Simulation summary

formula  space group  case  theory  remark  top optical phonon [cm-1]  expt.
Ga6Se5S  P3m1, no. 156  uniaxial strain ε = +2.4% along [1-100]  r2SCAN+D3(BJ)  without LO-TO splitting  325  -
SrN3Cl  P2_1/m, no. 11  -  r2SCAN  without LO-TO splitting  2164  -
BaIrF6 (barium iridium fluoride)  R-3m, no. 166  under biaxial strain of -0.75% in the (11-20) plane  SevenNet-l3i5 (machine-learned potential)  without LO-TO splitting  579  -
ScAuF4 (scandium gold fluoride)  P4/mmm, no. 123  -  r2SCAN+D3(BJ)-ATM  without LO-TO splitting  466  -
B2 CoZr  -  -  MACE-MPA-0 (machine-learned potential)  not the ground state; without LO-TO splitting  129  -
intermetallic Co2Al3  P-3m1, no. 164  -  MACE-MPA-0 (machine-learned potential)  without LO-TO splitting  346  -
intermetallic Mg2La3Ga  Cmmm, no. 65  -  PET-OMat-S (machine-learned potential)  without LO-TO splitting  200  -
CdO (cadmium oxide)  R3m, no. 160  uniaxially strained by +2% along [0001], zero transverse strain  r2SCAN  without LO-TO splitting  455  unstrained CdO (rocksalt, Fm-3m): highest zone-centre phonon 262 cm⁻¹ (infrared measurements)
RuPtO4  Cmmm  +2.4% biaxial strain in the (001) plane  PBEsol  without LO-TO splitting  681  -
InGa5Sb6  R3  -  PET-OMAD-S (machine-learned potential)  without LO-TO splitting  213  -
CsLiTeCl6  P312, no. 149  -  PBEsol  without LO-TO splitting  304  -
Ga8TeSe7  P3m1  -1.5% uniaxial strain along [11-20]  rVV10  without LO-TO splitting  286  -